{"compound": "orthorhombic HMnO2", "space_group": "Pmn21, no. 31", "method": "r2SCAN meta-GGA", "remark": "not the ground state; doubtful", "largest on-site spin moment [Bohr magnetons]": 3.314}
{"compound": "monoclinic MnCr2S4", "space_group": "C2/m, no. 12", "method": "WC", "largest on-site spin moment [Bohr magnetons]": 3.697, "experiment": "MnCr2S4 (Fd-3m): ordered moment = 4.7 μB (powder, for Mn, 4.2 K, neutron diffraction)"}
{"compound": "double perovskite LiLa2RuO6", "system": "-1.5% biaxial strain in the (100) plane", "method": "DFT (PBE)", "remark": "not the ground state", "largest on-site spin moment [Bohr magnetons]": 1.902, "E_strain [meV atom⁻¹]": 3.616, "mean in-plane stress (negative in compression) [GPa]": -2.816, "experiment": "unstrained LiLa2RuO6 (P21/c): ordered moment = 2.2 μB (for Ru, give or take 0.2, by neutron diffraction)"}
{"compound": "monoclinic Na2CoSnO4", "space_group": "C2/m, no. 12", "method": "DFT (PBE)", "largest on-site spin moment [Bohr magnetons]": 2.491}
{"compound": "NiTiO2Br2", "system": "2D sheet", "method": "HSEsol", "largest on-site spin moment [Bohr magnetons]": 1.615}
{"compound": "VS2", "system": "2D sheet", "method": "BLYP", "largest on-site spin moment [Bohr magnetons]": 0.790}
{"compound": "trigonal GdYO3", "space_group": "P3m1, no. 156", "method": "r2SCAN meta-GGA", "largest on-site spin moment [Bohr magnetons]": 6.751}
{"compound": "Sr2CoReO6", "space_group": "I4/m", "method": "PBE+U", "remark": "not the ground state", "largest on-site spin moment [Bohr magnetons]": 2.395}
{"compound": "hexagonal Eu2SnBi3", "space_group": "P63/mmc, no. 194", "method": "PBE+U", "largest on-site spin moment [Bohr magnetons]": 6.790}
{"compound": "monoclinic SrBiMnO4", "space_group": "C2, no. 5", "method": "PBE+U", "largest on-site spin moment [Bohr magnetons]": 3.920}
{"compound": "tetragonal HfNi12Ga3", "space_group": "P4/mmm, no. 123", "method": "DFT (PBE)", "largest on-site spin moment [Bohr magnetons]": 0.007}
{"compound": "tetragonal MgV2O4", "space_group": "I41/amd, no. 141", "method": "DFT (PBEsol)", "remark": "doubtful: differences from other cells or methods may come from unequal k-meshes, smearings or other settings", "largest on-site spin moment [Bohr magnetons]": 1.265, "experiment": "ordered moment = 0.7 μB (for V, neutron diffraction)"}
{"compound": "cubic perovskite KMnF3", "space_group": "Pm-3m", "system": "spins alternating (001) planes", "method": "rev-vdW-DF2+U", "largest on-site spin moment [Bohr magnetons]": 4.672, "experiment": "KMnF3 (perovskite, Pm-3m): ordered moment = 5.1 μB (for Mn, neutron diffraction)"}
{"compound": "orthorhombic VHf2NbO8", "space_group": "Cmm2, no. 35", "method": "r2SCAN meta-GGA", "largest on-site spin moment [Bohr magnetons]": 1.495}
{"compound": "tetragonal Sr2MnFeO6", "space_group": "P4/mmm, no. 123", "system": "+2.25% shear strain between [110] and [001]", "method": "HSEsol", "largest on-site spin moment [Bohr magnetons]": 3.552}
{"compound": "hexagonal CaNiAl9", "space_group": "P63/mmc, no. 194", "method": "DFT (PBE)", "largest on-site spin moment [Bohr magnetons]": 0.000}
{"compound": "CdZnMn4O8", "space_group": "F222", "method": "LDA+U", "largest on-site spin moment [Bohr magnetons]": 3.793}
{"compound": "MnZnS2", "space_group": "Cm", "method": "DFT (PBE)", "largest on-site spin moment [Bohr magnetons]": 4.136}
{"compound": "monoclinic Li7Mn4IrO12", "space_group": "C2, no. 5", "method": "rSCAN", "largest on-site spin moment [Bohr magnetons]": 3.645}
{"compound": "Fe2MnO5", "space_group": "Cmcm", "method": "r2SCAN meta-GGA", "largest on-site spin moment [Bohr magnetons]": 4.130}
{"compound": "ZrCr4In8", "space_group": "Fmm2", "method": "DFT (PBE)", "largest on-site spin moment [Bohr magnetons]": 3.140}
{"compound": "orthorhombic Li2ZnVF7", "space_group": "Imma, no. 74", "method": "r2SCAN meta-GGA", "largest on-site spin moment [Bohr magnetons]": 1.860}
{"compound": "tetragonal Gd8BiSb5", "space_group": "I-4, no. 82", "method": "PBE+U", "largest on-site spin moment [Bohr magnetons]": 7.120}
{"compound": "tetragonal Gd2MnGa8", "space_group": "P4/mmm, no. 123", "method": "PBE+U", "largest on-site spin moment [Bohr magnetons]": 6.910}
{"compound": "monoclinic Ag2Zr2CrF14", "space_group": "C2, no. 5", "method": "r2SCAN meta-GGA", "largest on-site spin moment [Bohr magnetons]": 2.860}
{"compound": "CrVO4-type PVO4", "space_group": "Cmcm", "system": "-3.6% uniaxial strain along [100]", "method": "PBEsol0", "remark": "not the ground state", "largest on-site spin moment [Bohr magnetons]": 1.532, "experiment": "unstrained PVO4 (Cmcm): ordered moment = 0.8 μB (for V, 2 K, neutron powder diffraction)"}
{"compound": "Sr2LaRuO6", "space_group": "R-3", "system": "+3% biaxial strain in the (11-20) plane", "method": "LDA (VWN)", "largest on-site spin moment [Bohr magnetons]": 1.758}
{"compound": "Ni2GeO4", "space_group": "Fd-3m", "system": "+1.5% biaxial strain in the (001) plane, other dimensions held", "method": "PBEsol0", "largest on-site spin moment [Bohr magnetons]": 1.708, "experiment": "unstrained Ni2GeO4 (spinel, Fd-3m): ordered moment = 2.2 μB (for Ni, neutron diffraction)"}
{"compound": "rhombohedral BiNiO3", "space_group": "R3c, no. 161", "system": "spins alternating (0001) planes", "method": "DFT (PBE)", "remark": "doubtful", "largest on-site spin moment [Bohr magnetons]": 0.001, "experiment": "BiNiO3 (P-1): ordered moment = 1.76 μB (for Ni, 5 K, neutron powder diffraction)"}
{"compound": "orthorhombic CdMnZnS3", "space_group": "Imm2, no. 44", "system": "-1.5% biaxial strain in the (001) plane", "method": "PBE+U", "largest on-site spin moment [Bohr magnetons]": 4.462}
{"compound": "orthorhombic Y2TiCrO7", "space_group": "Cmc21, no. 36", "method": "PBE+U", "largest on-site spin moment [Bohr magnetons]": 2.130}
{"compound": "rhombohedral BiFeO3", "space_group": "R3c", "system": "+1.2% biaxial strain in the (0001) plane", "method": "DFT (PBE)", "largest on-site spin moment [Bohr magnetons]": 3.656, "experiment": "unstrained BiFeO3 (rhombohedrally distorted perovskite, R3c): ordered moment = 4.11 μB (single crystal, for Fe)"}